Computed values

| Crystal | Symmetry | Case | Functional | Remark | Result | experiment |
|---|---|---|---|---|---|---|
| HfSSe | - | neutral missing selenium atom (v_Se) in a sheet, 36-atom cell | AM05 | - | electron work function 4.80 eV | - |
| HfZr2CN2 | Imm2 | (010) facet, 6.9 Å film | LDA | - | near-Fermi-level density of states (DOS, window half-width ≈ 0.2 eV) 0.296 states/eV per atom | - |
| Nb6O3Si2C | C2 | - | PBE | - | near-Fermi-level density of states (DOS, window half-width ≈ 0.4 eV) 0.458 states/eV per atom | - |
| PdZn | R-3m | (11-20) facet, 7.1 Å film | SevenNet-l3i5 (machine-learned potential) | - | γ_surf 1.47 J m-2 | - |
| Al3PAs2 | I-4m2 | (100) facet, 5.9 Å film | PBEsol | doubtful: it includes the strain energy of another functional's geometry | γ_surf 0.91 J m-2 | - |
| 6R-TaS2 | - | 2D form, 3 layers | r2SCAN+D3(BJ)-ATM+SOC | - | electron work function 6.04 eV | TaS2 (P63/mmc): work function 5.6 eV |
| GaAl2As3 | Imm2 | (010) facet, 18.1 Å film | PET-OMat-S+D3(BJ) (machine-learned potential) | - | γ_surf 0.98 J m-2 | - |
| NbMn | R-3m | (10-10) facet, 5.2 Å film | PBE | doubtful | computed VBM–CBM gap 0.00 eV | - |
| Sn2Si3Ge11 | Pm | - | LDA | - | ΔH_mix relative to Sn5Ge11 (Pm) and Si5Ge11 (Pm) 20.74 meV per atom | - |
| InGaS2 | P63mc | 2D form, 3 layers | LDA | doubtful | EA 5.42 eV | - |
| Ru11Rh | Amm2 | neutral missing ruthenium atom (v_Ru) (site 7 of 8), 36-atom cell | r2SCAN | - | avg. 1NN radial relaxation around the defect (+ outward, − inward) -0.003 Å; largest displacement of a host atom 0.037 Å | - |
| Li2PdAl | F-43m | Hg substituting for Al, 1 in 8 | MACE-MPA-0 (machine-learned potential) | - | substitutional energy 0.53 eV | - |